Simulation summary

Task: estimate the r2SCAN result for Rb2LiScF6 in Fm-3m, #225.
Answer: net magnetic moment μ 0.0 μ_B/atom

Task: estimate the HSE06 result for B3 SrTe.
Answer: calculated band gap E_g 3.6 eV
Measurements on SrTe (Fm-3m) find a smallest direct gap of 3.6 eV (optical spectroscopy).

Task: estimate the r2SCAN result for TiCuSiAs in P4/nmm, #129.
Answer: plasma energy ħω_p (r2SCAN) 3.18 eV, r2SCAN square-wire resistivity ρ (w = 8 nm, T = 300 K) 47.8 uOhm cm, phonon-limited resistivity at 77 K from the Ziman formula (r2SCAN) 2.07 uOhm cm, r2SCAN relative temperature coefficient of the electron-phonon resistivity, d(ln ρ)/dT, at 300 K 0.41 % per K, electron transport lifetime τ_tr at 300 K (Drude model, r2SCAN) 20.3 fs and resistivity anisotropy ρ_max/ρ_min (r2SCAN) 2.97

Task: estimate the r2SCAN result for B32 NaIn.
Answer: mass density 4.66 g/cm³, energy above the convex hull of competing phases -25 meV/atom, cohesive energy (E_coh) 1.99 eV atom⁻¹ and electronic density of states at the Fermi level N(E_F) 0.14 per eV per atom
As measured, it has a density of 4.7 g/cm³ (B32).

Task: estimate the r2SCAN result for Hf3Ni4Bi4 in P-43m.
Answer: volume 21 A^3/atom

Q: What does r2SCAN give for Sr2ZrO4 in Pbca?
A: The heavier-carrier mean m* is 4.43 m0 and the mean effective mass ratio max(m_e*, m_h*)/min(m_e*, m_h*) is 6.28.

Q: What does r2SCAN give for W18BeAl2Si3 in Pmmm, #47?
A: The volume is 15 A^3/atom.

Q: What does an optimally tuned hybrid (PBE-based) give for BiSbS3 in P2_1/m, #11?
A: The tuned short-range Fock exchange fraction α is 19.4 % and the spread of the WF selected for tuning is 3.25 Å².

Q: What does r²SCAN+rVV10 give for SbBr3 in R-3c, #167?
A: The mass density is 4.70 g/cm³, the energy above the convex hull of competing phases is 54 meV/atom and the cohesive energy (E_coh) is 2.42 eV atom⁻¹.
Measurements on SbBr3 (phase not stated) find a density of 4.35 g/cm³ (298 K) and a cohesive energy of 2.25 eV per atom (heats of formation).

Q: What does GW (G₀W₀@r²SCAN) give for Tl2HgGeSe4 in I-42m, #121 (start: r²SCAN)?
A: The calculated band gap E_g is 1.5 eV.
Measurements on Tl2HgGeSe4 (I-42m) find a band gap of 1.28 eV (tetragonal I-42m, 300 K, optical absorption).

Task: estimate the r2SCAN result for Li3MgPd2Si2 in P-4m2.
Answer: mass density 4.79 g/cm³, energy above the convex hull of competing phases 6 meV/atom, cohesive energy (E_coh) 3.52 eV atom⁻¹ and electronic density of states at the Fermi level N(E_F) 0.32 per eV per atom

Q: What does r2SCAN give for LiBeH3 in C2, #5?
A: The volume is 9 A^3/atom.
Experimentally, LiBeH3 (Pnma) has a volume of 6.30 Å³/atom (diffraction).

Q: What does r²SCAN+rVV10 give for Tl2WO4 in P-3m1, #164?
A: The calculated min. direct gap is 3.60 eV.

Q: What does r2SCAN give for Rb2Ti2O5 in C2/m, #12?
A: The clamped-ion dielectric permittivity ε(∞) is 3.39, the lowest optical phonon frequency at Γ is 60 cm-1 and the maximum phonon frequency ω_max at Γ (with NAC) is 923 cm-1.

Task: estimate the r2SCAN result for CaAuBi in P6_3mc, #186.
Answer: volume 26 A^3/atom
Experiment gives CaAuBi (F-43m) a volume of 26.80 Å³/atom (diffraction).

Q: What does r2SCAN give for HCl in Cmc21?
A: The volume is 20 A^3/atom.
In the lab, HCl (Cmc21) shows a volume of 19.77 Å³/atom (diffraction).

Task: estimate the vdW-DF3-opt2 result for CaGaCl3 in R-3.
Answer: mass density 2.49 g/cm³

Q: What does DD-r²SCANH with spin-orbit coupling give for RbPH2 in P2_1/m, #11?
A: The DD-r2SCANH minimum direct gap minus fundamental gap is 0.00 eV.

Task: estimate the HSE06 result for GeSiS4 in I-4, #82.
Answer: calculated min. direct gap 3.80 eV

Q: What does r2SCAN give for YCu in Cmcm, #63?
A: The enthalpy of formation is -0.2 eV atom⁻¹.
In experiments on YCu (Pm-3m), the formation enthalpy is -39 kJ/mol.

Task: estimate the PBEsol, for the best-conducting or the mean polarisation result for Th3InC in Pm-3m, #221 (wavelength: 485, thickness: 10).
Answer: lowest plasmon energy for the most conductive or the average polarisation 8.53 eV

Task: estimate the linear response in PBEsol result for Pd2CuAgH2 in Cmmm, #65.
Answer: electron-phonon interaction constant λ 0.34

Q: What does r²SCAN+rVV10 give for K3BeF5 in I4/mcm, #140?
A: The static relative permittivity is 6.

Q: What does r²SCAN+rVV10 give for LuCo2SiC in Cmcm?
A: The net magnetic moment μ is 0.0 μ_B/atom.

Task: estimate the at 0 K, r²SCAN result for Cd6Ti6TeO20 in P1.
Answer: largest linear electro-optic coefficient at constant strain 24.62 pm/V, maximum clamped electro-optic figure of merit n³r 295.3 pm/V and clamped n³r/ε in the optimal direction (ε parallel to the applied field) 8.48 pm/V

Q: What does PBE give for LaAu2Tl in Fm-3m, #225?
A: The enthalpy of formation is -0.6 eV atom⁻¹.

Task: estimate the an optimally tuned hybrid with spin-orbit coupling result for wurtzite ZnO.
Answer: calculated band gap E_g 3.2 eV
As measured, it has a band gap of 3.2 eV (bulk).

Task: estimate the PBE result for HfZr2Al in P4/mmm, #123.
Answer: volume 21 A^3/atom

Q: What does r²SCAN+rVV10 give for YCuTe2 in P2_1/m, #11?
A: The net magnetic moment μ is 0.0 μ_B/atom.

Q: What does r2SCAN give for Ba2GaTaO6 in Fm-3m, #225?
A: The volume is 13 A^3/atom.

Task: estimate the r2SCAN result for rock-salt SnS in Fm-3m.
Answer: negative of the ratio of the real to the imaginary part of the permittivity at 633 nm 0.00, reflectivity at 633 nm 52 %, T_vis (daylight, 10 nm thick film) 14 %, polarization contrast in reflectance at 633 nm 0 points, ⟨ε_2^inter⟩ (λ = 800–2500 nm) 14.9 and average C_abs/V of a small sphere in water (λ = 700–1350 nm) 2.4 μm² per μm³

Task: estimate the r2SCAN result for RhIrP in P42/mmc.
Answer: mass density 12.83 g/cm³, energy above the convex hull of competing phases -1 meV/atom, cohesive energy (E_coh) 5.98 eV atom⁻¹ and electronic density of states at the Fermi level N(E_F) 0.27 per eV per atom